GeSi7 in I-42m
functional: GGA-PBEsol
Voigt–Reuss–Hill shear modulus: 60.63 GPa
E_VRH: 148.8 GPa
single-crystal elastic constant C11: 152.1 GPa
single-crystal elastic constant C12: 60.11 GPa
single-crystal elastic constant C13: 60.11 GPa

ReAu2Cl6 in R-3
functional: DFT-LDA
remark: not the ground state; doubtful
Voigt–Reuss–Hill shear modulus: 6.64 GPa
E_VRH: 18.98 GPa
single-crystal elastic constant C11: 58.62 GPa
single-crystal elastic constant C12: 49.23 GPa
single-crystal elastic constant C13: 33.23 GPa
single-crystal elastic constant C33: 59.75 GPa

Ti2SSe3 in P3m1
functional: optB88-vdW
Voigt–Reuss–Hill shear modulus: 17.25 GPa
E_VRH: 45.30 GPa
single-crystal elastic constant C11: 125.1 GPa
single-crystal elastic constant C12: 43.02 GPa
single-crystal elastic constant C13: 14.37 GPa
single-crystal elastic constant C33: 39.12 GPa

PbGe11 in P3m1
functional: PET-OMAD-S (machine-learned potential)
Voigt–Reuss–Hill shear modulus: 31.52 GPa
E_VRH: 79.78 GPa
single-crystal elastic constant C11: 100.1 GPa
single-crystal elastic constant C12: 36.54 GPa
single-crystal elastic constant C13: 29.60 GPa
single-crystal elastic constant C33: 119.2 GPa

HfVO4 in Pc
functional: SevenNet-0 (machine-learned potential)
Voigt–Reuss–Hill shear modulus: 63.13 GPa
E_VRH: 170.4 GPa
Poisson's ratio (Hill): 0.350
vL (polycrystal): 6.086 km s⁻¹
transverse acoustic velocity vT in polycrystalline form: 2.926 km s⁻¹
Debye characteristic temperature from elastic data: 440.2 K

In2GeSiO7 in Cm
functional: GGA-PBEsol
Voigt–Reuss–Hill shear modulus: 50.94 GPa
E_VRH: 135.2 GPa
Poisson's ratio (Hill): 0.327
vL (polycrystal): 6.074 km s⁻¹
transverse acoustic velocity vT in polycrystalline form: 3.082 km s⁻¹

low cristobalite (silica)
functional: DFT-LDA
Voigt–Reuss–Hill shear modulus: 39.40 GPa
E_VRH: 74.63 GPa
single-crystal elastic constant C11: 72.28 GPa
single-crystal elastic constant C12: 4.91 GPa
single-crystal elastic constant C13: 0.64 GPa
measured: shear modulus 39.1 GPa (low cristobalite), Young's modulus 65 GPa (low cristobalite, 296 K), C11 59.4 GPa (Brillouin scattering), C12 3.8 GPa (single crystal, Brillouin scattering), C13 -4.4 GPa (Brillouin scattering)

MgSnC2N4 in C2/m
functional: PET-OMAD-S (machine-learned potential)
Voigt–Reuss–Hill shear modulus: 28.36 GPa
E_VRH: 75.99 GPa